Computed values

Experimentally, AgGaSe2 (I-42d) has a volume of 24.26 Å³/atom (diffraction). Within DFT (PBEsol), chalcopyrite AGSe is found to have an atomic volume of 24.3 Å³ per atom.
TiFeSn (F-43m) was studied in DFT (PBE), where its electronic density of states near the Fermi level (within about 0.4 eV) equals 1.139 states/eV per atom, its near-E_F spin polarization equals -29.69 % and its largest atomic spin magnetic moment equals 1.581 μ_B.
When AlYO3 (P63/mmc) is measured, the volume is 12.34 Å³/atom (diffraction). Within MACE-MPA-0 (machine-learned potential), AlYO₃ (R3̄c) is found to have an atomic volume of 10.4 Å³ per atom.
Within SevenNet-0 (machine-learned potential), Bi₂ScAlO₆ (R3) ((1+1) SL) is found to have an arithmetic mean of the Voigt and Reuss shear moduli of 50.49 GPa, an isotropic Young's modulus in the Voigt–Reuss–Hill (VRH) scheme of 130.1 GPa, a highest Γ-point phonon frequency of the simulation cell of 670.2 cm⁻¹, a Poisson's ratio (Voigt–Reuss–Hill average) of 0.288, a polycrystalline longitudinal sound velocity of 4.699 km/s and a speed of sound (shear waves, polycrystal) of 2.563 km/s.
Within HSEsol, a two-dimensional structure of molybdenum disulphide (bilayer, parallel stacking, S above a hollow site) is found to have a calculated E_g^dir of 2.323 eV.
Within DFT (PBE), CsK3Hg4Sb4 (P2/m) is found to have a mean Hg–neighbor distance (3 nearest neighbors) of 2.841 angstrom.
Mn₆ZnHgCN (P4/mmm) ((2+2) SL) was studied in DFT (PBE), where its atomic volume equals 12.3 Å³ per atom.
A two-dimensional structure of ordered In₀.₅Ga₀.₅S (180°-twisted bilayer, S-on-Ga stacking) was studied in DFT (LDA) (remark: doubtful), where its CBM depth below vacuum equals 4.56 eV.
Within DFT (LDA), ordered ZnTe₀.₂₅Se₀.₂₅S₀.₅ (Cm) ((1+1) SL) is found to have an enthalpy of formation of -0.70 eV atom⁻¹.
ordered HfSTe₀.₅Se₀.₅ (P3m1) ((2+2) SL) was studied in PBE+D3(BJ), where its mass per unit volume equals 7.256 g cm⁻³, its mean nearest-neighbour distance equals 2.613 angstrom, its lattice parameter a equals 3.690 angstrom, its c equals 24.36 angstrom, its mean Se–neighbor distance (3 nearest neighbors) equals 2.675 angstrom and its mean Te–neighbor distance (3 nearest neighbors) equals 2.877 angstrom.
ordered NiPtGe₀.₅Si₁.₅ (Pm) ((1+1) SL) was studied in DFT (PBEsol), where its atomic volume equals 13.7 Å³ per atom.
Zn₆SSe₅ (Cm) was studied in DFT (PBEsol), where its atomic volume equals 21.9 Å³ per atom.